{"formula": "AlHfF7", "sg": "P21", "xc": "r2SCAN", "volume [Å³/atom]": 11.6}
{"formula": "CoO2", "sg": "I-42d", "xc": "r2SCAN+U", "volume [Å³/atom]": 19.0, "measured": "CoO2 (Cm): volume = 10.12 Å³/atom (diffraction)"}
{"formula": "Np2AsTe", "sg": "R-3m", "xc": "PBE", "volume [Å³/atom]": 27.5}
{"formula": "ZrS2", "sg": "Pnma", "xc": "r2SCAN", "volume [Å³/atom]": 18.2}
{"formula": "MnAg2Hg2", "sg": "C2/m", "xc": "r2SCAN", "volume [Å³/atom]": 19.7}
{"formula": "Ba3UO6", "sg": "R-3", "xc": "r2SCAN", "volume [Å³/atom]": 18.7}
{"formula": "Tl3CrCl5", "sg": "I4/mcm", "xc": "PBE", "volume [Å³/atom]": 30.8}
{"formula": "KAg2SbSe4", "sg": "I222", "xc": "PBE", "volume [Å³/atom]": 30.8}
{"formula": "NaNiF4", "sg": "Cmc21", "xc": "HSE06", "volume [Å³/atom]": 12.3}
{"formula": "NaNi4P3", "sg": "P4/mmm", "xc": "r2SCAN", "volume [Å³/atom]": 12.8}
{"formula": "LiTiOsSi", "sg": "F-43m", "xc": "PBE", "volume [Å³/atom]": 13.4}
{"formula": "UOsSn", "sg": "F-43m", "xc": "PBE", "volume [Å³/atom]": 23.5}
{"formula": "KCr2Te2", "sg": "I4/mmm", "xc": "PBE", "volume [Å³/atom]": 27.5}
{"formula": "Cs2SrMgBi2", "sg": "P21/m", "xc": "r2SCAN+rVV10", "volume [Å³/atom]": 43.2}
{"formula": "Ba4MnO5", "sg": "P-1", "xc": "r2SCAN+U", "volume [Å³/atom]": 19.3}
{"formula": "Tm6C2O5", "sg": "R-3m", "xc": "r2SCAN", "volume [Å³/atom]": 13.8}
{"formula": "VOsSb", "sg": "F-43m", "xc": "r2SCAN+rVV10", "volume [Å³/atom]": 18.2}
{"formula": "Li2Mn7Bi8", "sg": "P-3m1", "xc": "r2SCAN+rVV10", "volume [Å³/atom]": 22.8}
{"formula": "Ti5MoCu2", "sg": "I4/mmm", "xc": "PBE", "volume [Å³/atom]": 15.5}
{"formula": "LiZn4N3", "sg": "Cm", "xc": "r2SCAN", "volume [Å³/atom]": 11.0}
{"formula": "LuThAu", "sg": "Pnma", "xc": "r2SCAN", "volume [Å³/atom]": 26.4}
{"formula": "MgFe2O4", "sg": "R-3m", "xc": "r2SCAN", "volume [Å³/atom]": 10.6, "measured": "MgFe2O4 (P4122): volume = 9.98 Å³/atom (diffraction)"}
{"formula": "Tm3O3(BO3)", "sg": "P21/m", "xc": "PBE", "volume [Å³/atom]": 12.3}
{"formula": "PbOs2O6", "sg": "R-3m", "xc": "r2SCAN", "volume [Å³/atom]": 12.5}
{"formula": "AcRu2As2", "sg": "I4/mmm", "xc": "r2SCAN+rVV10", "volume [Å³/atom]": 19.9}
{"formula": "NbOF3", "sg": "I4", "xc": "r2SCAN", "volume [Å³/atom]": 14.1}
{"formula": "TlAuF2", "sg": "I4/mcm", "xc": "HSE06", "volume [Å³/atom]": 21.2}
{"formula": "TlLuTe2", "sg": "P63/mmc", "xc": "r2SCAN+rVV10", "volume [Å³/atom]": 33.2}
{"formula": "Mn7Bi8", "sg": "P-3m1", "xc": "r2SCAN+rVV10", "volume [Å³/atom]": 24.5}
{"formula": "LiPbBr3", "sg": "R3c", "xc": "r2SCAN+rVV10", "volume [Å³/atom]": 28.7}
{"formula": "sulvanite-type Cu3NbSe4", "xc": "r2SCAN", "volume [Å³/atom]": 22.6}
{"formula": "Ba2LuFe3O8", "sg": "P4/mmm", "xc": "r2SCAN+U", "volume [Å³/atom]": 12.9}